r²SCAN gives monoclinic Li4Ag4SeS3 in Cm (remark: doubtful) a low-frequency dielectric constant of 12.1.
rSCAN gives cubic MgK2ZnF6 in Fm-3m a ΔE_f of -3.24 eV atom⁻¹.
HSE06 gives cubic Li3PSe4 in P-43m a volume of 31.1 Å³ per atom.
r²SCAN gives Ti2TaMoNb2C6 in C2 (-1.5% biaxial strain in the (001) plane, other dimensions held) a softest optical mode frequency at q = 0 (negative if unstable) of 95.41 1/cm.
PET-OMat-S (machine-learned potential) gives HP-Bi2O3 in P31c a volume of 16.8 Å³ per atom. In experiments on Bi2O3 (P-421c), the volume is 16.91 Å³/atom (diffraction).
vdW-DF-cx predicts that NbRhSi in F-43m has a volume of 16.9 Å³ per atom. Experimentally, NbRhSi (Pnma) has a volume of 14.48 Å³/atom (diffraction).
rVV10 gives monoclinic InBiSe in P2_1/m a ΔE_f of -0.26 eV atom⁻¹.
GGA-PBEsol gives Y3IrNi2Al3 in P-62m (remark: without LO-TO splitting) a highest Γ-point phonon frequency of 330 1/cm.
LDA predicts that tetragonal In3PAs2 in I-4m2 has a softest optical mode frequency at q = 0 (negative if unstable) of 49.47 1/cm.
GGA-PBEsol gives cubic ZnHg3Se4 in P-43m an isotropic average of the lattice thermal conductivity tensor at room temperature of 1.277 W m⁻¹ K⁻¹ and an orientation-averaged phonon thermal conductivity at room temperature for isotopically pure material of 1.280 W m⁻¹ K⁻¹.
r²SCAN gives ε-FeSi-type NiSi ((001)-plane biaxial strain: -1%) a mass per unit volume of 6.509 g/cm3, an avg. NN distance r_NN of 2.332 Å, a minimum first-shell distance around Si of 2.332 Å, a maximum distance from Si to its first-shell neighbors of 2.430 Å and an ε_⊥ (normal to the (001) plane) of 1.505 %. Experimentally, unstrained NiSi (Pnma) has a density of 5.927 g/cm³ (X-ray).
GGA-PBEsol gives monoclinic ScWN3 in P2_1/m an effective mass of electrons of 0.44 m0.
MACE-MPA-0 (machine-learned potential) gives cubic FePd7 in Fm-3m a ΔE_f of -0.04 eV atom⁻¹.
PBEsol+U predicts that cubic SrTiO3 has an ε_∞ (isotropic average) of 5.630, a directionally averaged long-wavelength refractive index of 2.373 and a birefringence Δn (n_e − n_o) of 0.000. As measured, it has an electronic permittivity of 6.1 (from refractive index squared) and a refractive index of 2.38 (cubic, at 656.3 nm). As measured, SrTiO3 (phase not stated) has a size of the birefringence of 0.001 (single crystal, 99% 18O-substituted, ferroelectric, approximate low-temperature maximum, zero field, rotating analyzer).
HSE06 predicts that cubic BNbO4 in F-43m (remark: without LO-TO splitting) has a highest Γ-point phonon frequency of 1160 1/cm.
PET-OMAD-S+D3(BJ) (machine-learned potential) gives NiAs-type MgSe ((0001)-plane biaxial strain: +1.5%) a volume of 19.9 Å³ per atom.
GGA-PBEsol predicts that In2Ga4PSb5 in P3m1 (on the lattice of In2Ga4PAs5) (remark: without LO-TO splitting) has a highest Γ-point phonon frequency of 407 1/cm.
DD-r2SCANH predicts that monoclinic YClBr2 in C2/m ((001)-plane biaxial strain: +1.5%) has a calculated lowest direct band-gap energy E_dir of 7.129 eV.
GGA-PBEsol gives rhombohedral Mg2Zn3S2Te3 in R3m an effective mass of electrons of 0.17 m0.
GGA-PBEsol gives Sr2TeCl2 in P-3m1 (remark: without LO-TO splitting) a highest Γ-point phonon frequency of 180 1/cm.
mTASK predicts that trigonal Mg3STe2 in P-3m1 ((10-10)-plane biaxial strain: -1%) has a calculated lowest direct band-gap energy E_dir of 3.407 eV.
r²SCAN gives monoclinic Ba5SeS3Te in Cm (remark: without LO-TO splitting) a highest Γ-point phonon frequency of 200 1/cm.
r²SCAN predicts that CdZnSn2Sb4 in I-4 (at 4.5 GPa) has a lattice parameter along the a axis of 6.255 Å, a cell parameter along the c axis of 12.51 Å, a mass per unit volume of 6.121 g/cm3, an avg. NN distance r_NN of 2.644 Å and an average nearest-neighbor distance at the 4-coordinate Sb site of 2.711 Å.
GGA-PBEsol predicts that monoclinic Cs2RbKF4 in P2/m has a volume of 23.3 Å³ per atom.
HSE06 gives tetragonal Sr4GeSe5 in I4 a mass per unit volume of 4.573 g/cm3, an avg. NN distance r_NN of 2.937 Å, a lattice parameter along the a axis of 9.763 Å, a cell parameter along the c axis of 6.232 Å and an average nearest-neighbor distance at the 6-coordinate Sr site of 3.117 Å.
optB86b-vdW predicts that hexagonal MnIn in P6/mmm (uniaxially strained by +1% along [11-20]) has a calculated band gap of 0.00 eV.
HSE06 gives rhombohedral Ca2MgN6C6O6 in R-3 a calculated lowest direct band-gap energy E_dir of 5.771 eV.
BEEF-vdW predicts that trigonal BaHfV2O8 in P-3m1 has a volume of 17.2 Å³ per atom.
MS1 gives Ca2AlNO2 in Cmc21 (remark: doubtful) a direction-averaged hole mass m_h (harmonic mean) of 4.006 m0.
TM gives BeMgZn2Te4 in P-42m a volume of 27.5 Å³ per atom.
r2SCAN+D3(BJ) predicts that hexagonal LuHAt2 in P6_3/mmc has a direction-averaged hole mass m_h (harmonic mean) of 0.948 m0.
optB88-vdW gives trigonal Sn3Ge8Si in P3m1 (+6.75% [11-20]/[0001] shear strain) an energy difference ΔE with respect to the unstrained lattice of 10.47 meV/atom and a shearing stress of 1.798 GPa.